DFT results

| formula | space group | case | method | remark | result | experiment |
|---|---|---|---|---|---|---|
| CaHg$_{2}$Sb$_{2}$ | I4/mmm | P = 4 GPa | DFT-PBEsol | doubtful | a 4.161 Å; c 14.67 Å; crystallographic density D$_{x}$ 8.955 g/cm³; average nearest-neighbor distance 2.988 Å; min. Ca–1NN distance 3.278 Å; maximum first-shell bond length around calcium 3.278 Å | - |
| filled skutterudite LaFe$_{4}$P$_{12}$ | - | - | DFT-PBEsol | - | a 7.741 Å; crystallographic density D$_{x}$ 5.255 g/cm³; average nearest-neighbor distance 2.266 Å; min. La–1NN distance 2.978 Å; maximum first-shell bond length around lanthanum 3.352 Å | a = 7.834 Å (single crystal, 300 K, synchrotron X-ray azimuthal scan), density = 5.08 g/cm³ (X-ray density, X-ray diffraction) |
| Ca$_{3}$Mn$_{2}$CrO$_{8}$ | P2$_{1}$ | - | PBE+U | - | a 5.466 Å; b 5.465 Å; c 11.30 Å; β angle of the conventional unit cell 90.10 deg | - |
| NaVSeO4 | P-3m1 | - | PBE+U | - | a 5.943 Å; c 6.319 Å | - |